geikielite (magnesium titanium trioxide) [R-3] by PBEsol -> calculated minimum direct band gap 3.610 eV; vs measured: band gap 3.7 eV (geikielite)
YGaN2 [P3m1], -2.25% biaxial strain in the (11-20) plane by HSE06@PBE -> calculated minimum direct band gap 2.082 eV
SiC [P3m1], +1.5% biaxial strain in the (0001) plane, other dimensions held by PBEsol -> calculated minimum direct band gap 2.266 eV; vs measured: unstrained SiC (3C, F-43m): smallest direct gap 6.0 eV (298 K)
rock-salt rubidium chloride [Fm-3m] by GW (G₀W₀@LDA) -> calculated minimum direct band gap 7.832 eV; vs measured: band gap 8.5 eV
HfSiC2 [P3m1], +3% strain along [1-100], no Poisson relaxation by HSE06@PBE -> calculated minimum direct band gap 2.319 eV
SrMg2N2 [P-3m1], ε_[11-20] = -0.8%, uniaxial by LDA -> calculated minimum direct band gap 1.865 eV
antifluorite dirubidium telluride by GW (G₀W₀@PBE) -> calculated minimum direct band gap 3.571 eV
antifluorite dimagnesium silicide, ε_[001] = -1.5%, uniaxial by HSE03 (remark: doubtful: the step to a band edge, which was taken from another method's bands, may not hold here) -> calculated minimum direct band gap 2.431 eV; vs measured: unstrained Mg2Si (Fm-3m): smallest direct gap 2.17 eV (roughly, at 77 K, by reflectivity)
fluorite-type SrCl2 [Fm-3m], -3% uniaxial strain along [111] by GW (G₀W₀@PBE) -> calculated minimum direct band gap 8.035 eV; vs measured: unstrained SrCl2 (Fm-3m): band gap 7.5 eV
BeZnSe2 [R3m], +1.5% biaxial strain parallel to (0001), zero out-of-plane strain by r²SCAN -> calculated minimum direct band gap 2.819 eV
InGaN2 [R3m], ε_[0001] = +1%, uniaxial by HSE06 -> calculated minimum direct band gap 1.243 eV; vs measured: In0.5Ga0.5N (alloy, wurtzite, P63mc): band gap 1.75 eV (film, 295 K, optical absorption)
B1 barium monosulfide by HSE06 -> calculated minimum direct band gap 3.279 eV; vs measured: smallest direct gap 3.94 eV (NaCl structure, 2 K, at X)
fluorite-type mercury difluoride, at p = 1.5 GPa by PBE0@PBE -> calculated minimum direct band gap 3.753 eV
zinc-blende cadmium(II) telluride, biaxial ε_∥ = -1%, (001) plane by HSE06@PBE -> calculated minimum direct band gap 1.454 eV; vs measured: unstrained CdTe (F-43m): band gap 1.5 eV (bulk)
HfSnSe4 [I-4] by HSE06@PBE -> calculated minimum direct band gap 2.004 eV
Al2AsSb [P-4m2], -2.4% uniaxial strain along [001] by GW (G₀W₀@PBE) -> calculated minimum direct band gap 1.195 eV
dilithium cyanamide [I4/mmm] by GW (G₀W₀@PBE) -> calculated minimum direct band gap 5.837 eV
Al2PSb [P-4m2] by HSE06 -> calculated minimum direct band gap 1.288 eV
CaMg2Sb2 [P-3m1] by WC -> calculated minimum direct band gap 1.390 eV
cubic boron monoarsenide [F-43m], -2.25% strain along [110], no Poisson relaxation by PBE -> calculated minimum direct band gap 2.960 eV; vs measured: unstrained BAs (zinc blende, F-43m): smallest direct gap 4.12 eV (300 K, spectroscopic ellipsometry)
NaPCO [R3m] by r²SCAN -> calculated minimum direct band gap 3.411 eV
cubic cadmium difluoride, biaxial ε_∥ = +1.5%, (001) plane by GW (G₀W₀@PBE) -> calculated minimum direct band gap 6.087 eV; vs measured: unstrained CdF2 (Fm-3m): smallest direct gap 8.4 eV
InBN2 [P-4m2] by rSCAN -> calculated minimum direct band gap 1.143 eV
zinc-blende AlP [F-43m], +1.2% biaxial strain in the (001) plane by GW (G₀W₀@PBE) -> calculated minimum direct band gap 4.024 eV; vs measured: unstrained AlP (F-43m): smallest direct gap 3.62 eV (experimental value from Madelung's handbook)
4H-zinc(II) sulfide, initial space group P63mc by MS2 -> calculated minimum direct band gap 2.528 eV; vs measured: band gap 3.85 eV (4H)
Sc3AlN4 [P3m1], in the unit cell of Ga3AlN4 by GW (G₀W₀@PBE) -> calculated minimum direct band gap 4.255 eV
potassium bromide [Fm-3m], in the unit cell of KI by HSE06@PBE -> calculated minimum direct band gap 5.088 eV; vs measured: unstrained KBr (Fm-3m): band gap 7.4 eV
InGa2N3 [P3m1] by HSE06 -> calculated minimum direct band gap 1.591 eV
CuGaS2 [R-3m] by HSEsol -> calculated minimum direct band gap 2.420 eV; vs measured: CuGaS2 (chalcopyrite, I-42d): band gap 2.43 eV
villiaumite (sodium fluoride), at p = 6 GPa by LDA -> calculated minimum direct band gap 6.828 eV; vs measured: NaF (Fm-3m) at ambient pressure: band gap 11.5 eV
disodium telluride [Fm-3m], +1.6% strain along [110], no Poisson relaxation by HSE06@PBE -> calculated minimum direct band gap 2.773 eV
SiGe [P-6m2] by GW (G₀W₀@PBE) -> calculated minimum direct band gap 1.111 eV